{"formula": "Ca₂Cu₄Te₃Se", "sg": "#8", "case": "at a pressure of 1.5 GPa", "xc": "DFT-HSE06", "computed electronic band gap [eV]": 1.66}
{"formula": "SrSnO₃", "sg": "#63", "case": "uniaxial [100] strain of +1.6%", "xc": "HISS", "computed electronic band gap [eV]": 4.92, "lab value": "unstrained SrSnO3 (orthorhombic perovskite, Pnma): band gap 4.27 eV (indirect)"}
{"formula": "TiSe₂", "sg": "#141", "xc": "DFT-PBEsol", "computed electronic band gap [eV]": 0.00, "lab value": "TiSe2 (1T, normal state (1x1x1), P-3m1): band gap 0.08 eV (300 K, ARPES)"}
{"formula": "Mg₂ZnCdTi₂O₈", "sg": "#44", "xc": "DFT-HSE06", "computed electronic band gap [eV]": 3.96}
{"formula": "Pt3Ag", "sg": "P4/mmm", "xc": "DFT-PBEsol", "computed electronic band gap [eV]": 0.00}
{"formula": "Nb₃Se₂Te₄", "sg": "#156", "case": "at a pressure of 1 GPa", "xc": "DFT-HSE06", "computed electronic band gap [eV]": 0.00}
{"formula": "YAlF₆", "sg": "#225", "case": "+3% biaxial strain parallel to (001)", "xc": "DFT-r2SCAN", "computed electronic band gap [eV]": 7.86}
{"formula": "Y₂SeOF₂", "sg": "#99", "xc": "CAM-B3LYP", "computed electronic band gap [eV]": 5.21}
{"formula": "CsZn₄P₃", "sg": "#123", "xc": "DFT-PBEsol", "computed electronic band gap [eV]": 0.00}
{"formula": "wolframite-type NiMoO4", "sg": "P2/c", "case": "+2.4% uniaxial strain along [100], other dimensions held", "xc": "DFT-HSE06", "remark": "not the ground state", "computed electronic band gap [eV]": 3.23, "lab value": "unstrained NiMoO4 (P2/c): band gap 1.7 eV (polycrystal, 295 K, optical reflectance edge)"}
{"formula": "β-HfMo₂O₈", "sg": "#15", "xc": "WC", "computed electronic band gap [eV]": 2.88}
{"formula": "Ta₄BN", "sg": "#119", "xc": "DFT-HSE06", "computed electronic band gap [eV]": 0.00}
{"formula": "Rb₂TeO₂F₄", "sg": "#87", "case": "uniaxial [001] strain of -2.4%", "xc": "DFT (LDA)", "computed electronic band gap [eV]": 3.33}
{"formula": "InGa3N4", "sg": "Pmm2", "xc": "DFT-HSE06", "computed electronic band gap [eV]": 2.06, "lab value": "In0.25Ga0.75N (alloy, wurtzite, P63mc): band gap 2.71 eV (film, spectroscopic ellipsometry)"}
{"formula": "CuAlSnS₄", "sg": "#82", "xc": "DFT-HSE06", "computed electronic band gap [eV]": 2.43}
{"formula": "HgMg₃S₂Te₂", "sg": "#8", "case": "lattice fixed to that of HgMn₃S₂Te₂", "xc": "DFT-PBEsol", "computed electronic band gap [eV]": 0.41}
{"formula": "Y₂TaNbO₈", "sg": "#5", "xc": "DD-RSH-CAM", "computed electronic band gap [eV]": 6.37}
{"formula": "Cd₂Sn₂As₂BiSb", "sg": "#5", "case": "uniaxial [100] strain of +2.4%", "xc": "PBE0", "computed electronic band gap [eV]": 0.53}
{"formula": "FeAu2Rh", "sg": "I-4m2", "case": "at 4 GPa", "xc": "DFT-HSE06", "computed electronic band gap [eV]": 0.00}
{"formula": "Zr2FePd", "sg": "P4/mmm", "xc": "DFT-HSE06", "computed electronic band gap [eV]": 0.00}
{"formula": "ZrS₃", "sg": "#11", "case": "-1.2% biaxial strain parallel to (001)", "xc": "B1WC", "computed electronic band gap [eV]": 1.86, "lab value": "unstrained ZrS3 (P21/m): optical gap 2.0 eV (rounded literature value)"}
{"formula": "BaSrCuAs₂", "sg": "#36", "xc": "HSE12s+SOC", "computed electronic band gap [eV]": 0.00}
{"formula": "InGa₂AlP₄", "sg": "#12", "xc": "optB88-vdW", "computed electronic band gap [eV]": 0.00}
{"formula": "TiRhCuPb", "sg": "#216", "xc": "BEEF-vdW", "computed electronic band gap [eV]": 0.00}
{"formula": "Fe₅MoGe₂", "sg": "#115", "xc": "DFT-HSE06", "computed electronic band gap [eV]": 0.00}
{"formula": "K₃InBr₄", "sg": "#139", "case": "+2.4% biaxial strain parallel to (001)", "xc": "DFT-HSE06", "computed electronic band gap [eV]": 3.26}
{"formula": "Zn3N2", "sg": "P-3m1", "xc": "LDA+SOC", "computed electronic band gap [eV]": 0.00, "lab value": "Zn3N2 (cubic anti-bixbyite, Ia-3): optical gap 1.35 eV (film, optical transmittance and reflectance)"}
{"formula": "SnPb₅SiC", "sg": "#82", "xc": "DFT-HSE06", "computed electronic band gap [eV]": 0.00}
{"formula": "In₅Ga₂P₅As₂", "sg": "#160", "case": "at a pressure of 2 GPa", "xc": "DFT-HSE06", "computed electronic band gap [eV]": 1.03}
{"formula": "Ca₃InO", "sg": "#221", "case": "at a pressure of 4 GPa", "xc": "DFT (LDA)", "computed electronic band gap [eV]": 0.00}
{"formula": "Sc₄S₃O₄", "sg": "#38", "xc": "optB88-vdW", "computed electronic band gap [eV]": 1.63}
{"formula": "In2Ga2Al3Sb7", "sg": "R3m", "xc": "OFR2", "remark": "doubtful: the gap is so narrow that the bands may be crossed or inverted", "computed electronic band gap [eV]": 0.05}